DFT results

* Zr₃Au in P4/mmm, tetragonal: PET-OMAD-S (machine-learned potential) volume 20.8 Å³ per atom [observed: Zr3Au (Pm-3n): volume 20.64 Å³/atom (diffraction)]
* Be6Hg2Mg3ZnTe12 in Cm: r2SCAN meta-GGA volume 27.8 Å³ per atom
* Cu₆Zn in R-3, rhombohedral: SevenNet-0 (machine-learned potential) volume 12.1 Å³ per atom
* ZrNbSi in Pnma, orthorhombic: PET-OMAD-S (machine-learned potential) volume 17.6 Å³ per atom